Formula & Symmetry & System & Method & Remark & Result & measured \\
\hline
rhombohedral indium gallium aluminum phosphide In₂Ga₃Al₂P₇ & #160 & uniaxial strain ε = -0.75% along [11̄00] & HSE06 & - & computed band gap Eg 1.77 eV & - \\
monoclinic Cr-Au compound Cr₃Au₇ & #12 & - & r2SCAN & not the ground state & mean bond length between the Au site and its 12 nearest neighbours 2.892 Å & - \\
Cs2SnBr4I2 & I4/mmm & - & HSE06 & - & volume per atom 41.6 Å³/atom & - \\
hexagonal CN & #186 & - & RPA@r²SCAN & - & E_f 2.23 eV per atom & - \\
RbOsF6 & R-3m & - & PET-OMat-S (machine-learned potential) & - & volume per atom 18.0 Å³/atom & - \\
A15 Ta₃Sn & - & uniaxial strain ε = +3% along [111] & LDA & - & volume per atom 18.0 Å³/atom & unstrained Ta3Sn (Pm-3n): volume 18.36 Å³/atom (diffraction) \\
tetragonal Ba₇Sb₃N₂ & #139 & under 4.5 GPa pressure & r2SCAN & - & lattice parameter a 5.206 Å; c 28.44 Å; ρ 5.836 g/cc; mean nearest-neighbour distance 2.895 Å; minimum first-shell coordination distance d_min of Ba 2.603 Å; longest Ba bond length in the first coordination shell 2.946 Å & - \\
tetragonal niobium chromium nitride Nb₂CrN₃ & #139 & - & PBEsol & - & net magnetic moment μ 0.42 μB/atom & - \\
trigonal Nb-Ta-Co-Cu compound NbTa₃Co₇Cu & #156 & - & PET-OMat-S (machine-learned potential) & - & c44 62.21 GPa; VRH Poisson's ratio 0.315; isotropic aggregate VP 5.165 km/s; transverse acoustic velocity vT in polycrystalline form 2.684 km/s; Debye temperature derived from elastic moduli 382.4 K & - \\
Hf2Co3Ni4 & C2/m & - & PBEsol & - & E_f -0.42 eV per atom & - \\
tetragonal scandium silver arsenide ScAg₅As & #123 & fixed ScPd₅As cell & r²SCAN+rVV10 & - & near-Fermi-level density of states (DOS, window half-width ≈ 0.2 eV) 0.476 states/eV per atom & - \\
monoclinic Ba-Pt-Ni compound Ba₄PtNi & #12 & - & BEEF-vdW & - & computed band gap Eg 0.00 eV & - \\
tetragonal strontium rhodium cadmium nitride Sr₂RhCdN & #123 & - & MS0 & - & near-Fermi-level density of states (DOS, window half-width ≈ 0.2 eV) 0.375 states/eV per atom & - \\
tetragonal In-Ta-Ni compound InTaNi₂ & #123 & fixed AlTaNi₂ cell & PET-OMat-S (machine-learned potential) & - & bulk elastic modulus 274 GPa & - \\
trigonal Al₆As₅Sb & #156 & - & PBEsol & - & c13 35.90 GPa; c33 134.3 GPa; c44 32.56 GPa; VRH Poisson's ratio 0.269; HV (empirical estimate) 5.622 GPa; isotropic aggregate VP 5.550 km/s & - \\
tetragonal Nb-Ru-Ni-Al compound NbRu₂Ni₃Al₄ & #99 & - & r2SCAN & - & E_f -0.61 eV per atom & - \\
monoclinic Sr₂AuAsO₆ & #12 & - & PBEsol & - & E_f -1.83 eV per atom & - \\
orthorhombic lanthanum iron rhodium germanide La₂FeRhGe₄ & #38 & - & MACE-MPA-0 (machine-learned potential) & - & isotropic shear modulus μ (Hill approximation) 42.77 GPa; E_Hill 109.1 GPa; VRH Poisson's ratio 0.276; isotropic aggregate VP 4.328 km/s; transverse acoustic velocity vT in polycrystalline form 2.408 km/s; Debye temperature derived from elastic moduli 291.9 K & - \\
As₅P & - & nanosheet, +3% equibiaxial in-plane strain & PBEsol & doubtful: the gap is so narrow that the bands may be inverted & harmonic average of the effective mass of holes over crystal directions 0.352 mₑ & - \\
tetragonal Mo-Mn-Ni compound MoMnNi₂ & #139 & - & r2SCAN & doubtful & bulk elastic modulus 190 GPa & - \\
chalcopyrite AgAlS2 & I-42d & +2% biaxial strain in the (100) plane & PBEsol & - & volume per atom 21.0 Å³/atom & unstrained AgAlS2 (I-42d): volume 20.80 Å³/atom (diffraction) \\
monoclinic zirconium tungsten vanadium carbide ZrW₂VC₄ & #12 & - & PBEsol+DMFT & - & largest screened d-shell local moment in the paramagnetic phase 0.231 μB; max. instantaneous d moment 1.780 μB; quasiparticle mass enhancement factor m*/mb 1.147 & - \\
monoclinic V-Ir compound V₉Ir & #12 & - & PBEsol & - & E_f -0.23 eV per atom & - \\
orthorhombic scandium indium telluride ScInTe₃ & #36 & - & r²SCAN+D3(BJ) & - & volume per atom 33.1 Å³/atom & - \\